Ga2AlN2As [P3m1, No. 156] was studied in DFT-LDA, where its near-Fermi-level density of states (DOS, window half-width ≈ 0.4 eV) equals 0.174 states/eV per atom.
germanium was studied in GGA-PBE, where its near-Fermi-level density of states (DOS, window half-width ≈ 0.4 eV) equals 0.033 states/eV per atom, its isotropic shear modulus μ (Hill approximation) equals 44.00 GPa, its modulus of elasticity (Hill average) equals 105.8 GPa, its elastic constant C11 equals 103.3 GPa, its elastic constant C12 equals 37.02 GPa and its elastic constant C44 equals 53.19 GPa. In the lab, it shows a shear modulus of 54.5 GPa (isotropic aggregate from single-crystal elastic constants), a Young's modulus of 131.9 GPa (298 K), a C11 of 128.9 GPa (single crystal, 298 K), a C12 of 48.3 GPa (single crystal, 300 K) and a C44 of 67.1 GPa (at room temperature, by ultrasonic waves, on a single crystal).
Ti3MoSi8 [C222, No. 21] was studied in GGA-PBEsol, where its near-Fermi-level density of states (DOS, window half-width ≈ 0.4 eV) equals 0.319 states/eV per atom.
Within WC, indium [Cmcm, No. 63] is found to have a near-Fermi-level density of states (DOS, window half-width ≈ 0.4 eV) of 0.467 states/eV per atom.
Within PBE+D3(BJ), the point defect Li_Pt in PtTe [R-3m, No. 166] (sublattice concentration 1/14) is found to have a near-Fermi-level density of states (DOS, window half-width ≈ 0.4 eV) of 0.489 states/eV per atom.
Within GGA-PBEsol, SiGe7 [Cm] is found to have a near-Fermi-level density of states (DOS, window half-width ≈ 0.4 eV) of 0.068 states/eV per atom and a mixing energy relative to Si and Ge in the P63/mmc structure of 5.464 meV atom⁻¹.
Within r2SCAN+D3(BJ), Cl substituting for Se (site 4 of 4) in TaWSe4 [P-3m1] (1 in 24) is found to have a near-Fermi-level density of states (DOS, window half-width ≈ 0.4 eV) of 0.322 states/eV per atom.
The point defect Al_Ge in GeSi3C3Sn [P3m1, No. 156] (sublattice concentration 1/4) was studied in GGA-PBEsol, where its near-Fermi-level density of states (DOS, window half-width ≈ 0.4 eV) equals 0.148 states/eV per atom.
Within DFT-LDA, Ga [Cmce] (under +2.4% of biaxial strain in the (100) plane) (remark: doubtful: it relaxed to a cell whose proportions differ from the given one's by over 8%) is found to have a near-Fermi-level density of states (DOS, window half-width ≈ 0.4 eV) of 0.296 states/eV per atom.
The point defect Ag_Ta⁰ (next to 6 Cu and 6 Ta) in Ta2AgCu3 [P3m1, No. 156] (24-atom supercell) was studied in GGA-PBEsol, where its near-Fermi-level density of states (DOS, window half-width ≈ 0.4 eV) equals 0.554 states/eV per atom.
β-diniobium nitride was studied in r2SCAN meta-GGA, where its near-Fermi-level density of states (DOS, window half-width ≈ 0.4 eV) equals 0.396 states/eV per atom.
The point defect S_N (site 3 of 4) in HfTi6N7 [I4/mmm, No. 139] (x_S = 7.14%) was studied in GGA-PBEsol, where its near-Fermi-level density of states (DOS, window half-width ≈ 0.4 eV) equals 0.378 states/eV per atom.
Within GGA-PBEsol, the point defect Pd_Co in TaMoCo2 [Cmmm, No. 65] (x_Pd = 12.5%) is found to have a near-Fermi-level density of states (DOS, window half-width ≈ 0.4 eV) of 0.929 states/eV per atom.
Within GGA-PBE, the point defect Vac_O⁰ in BaNb3O6 [Cm, No. 8] (30-atom supercell) is found to have a near-Fermi-level density of states (DOS, window half-width ≈ 0.4 eV) of 0.448 states/eV per atom.
Within DFT-LDA, the point defect Zn_Al (site 2 of 3) in D023 zirconium trialuminide [I4/mmm, No. 139] (x_Zn = 8.33%) is found to have a near-Fermi-level density of states (DOS, window half-width ≈ 0.4 eV) of 0.279 states/eV per atom.
Within GGA-PBE, a free-standing 2D crystal of niobium diselenide (-0.75% in-plane biaxial strain) (remark: doubtful) is found to have a near-Fermi-level density of states (DOS, window half-width ≈ 0.4 eV) of 0.737 states/eV per atom.